Task: estimate the DFT (LDA) result for Y3PSbAs (Pmmn) (2 + 2 superlattice) (remark: doubtful: the k-mesh, or the interpolation on it, may be too coarse).
Answer: near-Fermi-level density of states (DOS, window half-width ≈ 0.4 eV) 0.141 states/eV per atom

Task: estimate the DFT-HSE06 result for scheelite-type BaMoO4 (I41/a).
Answer: density 4.887 g/cm^3, average distance from each atom to its closest neighbor 1.928 Å, a-axis length 5.623 Å, unit-cell parameter c 12.78 Å and mean interatomic distance between molybdenum and its 4 nearest neighbouring atoms 1.762 Å
In experiments on BaMoO4 (I41/a), the density is 4.975 g/cm³ (scheelite) and a = 5.56 Å (powder XRD).

Task: estimate the DFT-PBEsol result for SrNiS3 (P63/mmc).
Answer: max. Γ phonon freq. (computed cell) 358.3 cm-1

Task: estimate the DFT-PBEsol result for AgGa3AsPSe2 (Pmm2) (SL with (m, n) = (3, 3)).
Answer: atomic volume 23 Å³ per atom

Q: What does DFT-HSE06 give for InAl2NAsP (Pm) (SL with (m, n) = (1, 1))?
A: The theoretical energy band gap is 0.3 eV.

Q: What does WC give for Al (Cmcm)?
A: The near-Fermi-level density of states (DOS, window half-width ≈ 0.4 eV) is 0.410 states/eV per atom.

Q: What does rev-vdW-DF2 give for ZrTaC2 (R-3m) (SL with (m, n) = (1, 1))?
A: The bulk modulus B is 283 GPa.

Q: What does DFT-r2SCAN give for LuScSe2 (P-3m1) (SL with (m, n) = (4, 4))?
A: The density is 7.336 g/cm^3, the average distance from each atom to its closest neighbor is 2.742 Å, the a-axis length is 3.860 Å, the unit-cell parameter c is 26.52 Å, the mean interatomic distance between scandium and its 6 nearest neighbouring atoms is 2.746 Å and the mean interatomic distance between lutetium and its 6 nearest neighbouring atoms is 2.812 Å.

Q: What does DFT-r2SCAN give for FeNi5 (Cmmm)?
A: The atomic volume is 11 Å³ per atom.

Task: estimate the PET-OMAD-S (machine-learned potential) result for Sc2TeSe (R3m).
Answer: elastic modulus C44 61.37 GPa, max. Γ phonon freq. (computed cell) 258.5 cm-1, Voigt-Reuss-Hill Poisson ratio ν_VRH 0.245, speed of sound (longitudinal, polycrystalline) 5.000 km s⁻¹, aggregate shear-wave velocity VS 2.905 km s⁻¹ and ΘD (elastic) 343.2 K

Q: What does DFT-r2SCAN give for HfZrAl3 (C2) (4 + 4 superlattice)?
A: The formation energy per atom is -0.5 eV atom⁻¹.

Task: estimate the DFT-r2SCAN result for TaCo2Al (Fm-3m).
Answer: atomic volume 13 Å³ per atom

Task: estimate the DFT-HSE06 result for CaLaCu2Si4 (Amm2).
Answer: formation energy per atom -0.5 eV atom⁻¹

Q: What does DFT-PBEsol give for Sn2Ge2SPoTe2 (Cmm2) (2 + 2 superlattice)?
A: The formation energy per atom is -0.2 eV atom⁻¹.

Task: estimate the DFT-PBEsol result for SrCaTi2O6 (P4/mmm) (SL with (m, n) = (1, 1)).
Answer: 50th-percentile optical transition energy 5.957 eV

Q: What does DFT-PBEsol give for AlB2-type WB2 (P6/mmm)?
A: The formation energy per atom is -0.1 eV atom⁻¹.